DFT results

chalcopyrite copper gallium telluride
functional: SOGGA
atomic volume: 26 Å^3/atom

hexagonal Mo₂CSi (space group P6₃/mmc)
functional: HSE12
atomic volume: 13 Å^3/atom

monoclinic Pd₄InGaAl₄ (space group C2/m), ε_[001] = -3%, uniaxial
functional: CHGNet 0.3.0 (machine-learned potential)
atomic volume: 17 Å^3/atom

triclinic Cs₃KLi₄O₄ (space group P1)
functional: SevenNet-l3i5 (machine-learned potential)
atomic volume: 26 Å^3/atom

monoclinic YNbO₄ (yttrium niobate) (space group P2/c), ε_[100] = +1.2%, uniaxial
functional: HISS
atomic volume: 12 Å^3/atom
measured: unstrained YNbO4 (C2/c): volume 12.36 Å³/atom (diffraction)

B3 magnesium selenide, biaxial ε_∥ = +2.4%, (001) plane
functional: GGA-PBEsol
atomic volume: 26 Å^3/atom

rhombohedral BaAgBr₆ (space group R3̄m)
functional: SOGGA
atomic volume: 30 Å^3/atom

hexagonal Hf₄GaC₂Se (space group P6̄m2)
functional: PET-OMAD-S (machine-learned potential)
atomic volume: 16 Å^3/atom

cubic InAs (indium arsenide) (space group Pa3̄)
functional: GFN1-xTB (tight binding)
atomic volume: 24 Å^3/atom
measured: InAs (F-43m): volume 27.79 Å³/atom (diffraction)

tetragonal FeZr₂
functional: PET-OMat-S (machine-learned potential)
atomic volume: 19 Å^3/atom
measured: volume 19.01 Å³/atom (diffraction)

trigonal SrRuTeO₆ (space group P312), pressurized to 5 GPa
functional: HSE
atomic volume: 13 Å^3/atom

trigonal Cd₂MgSe₂Te (space group P3m1)
functional: r²SCAN
atomic volume: 30 Å^3/atom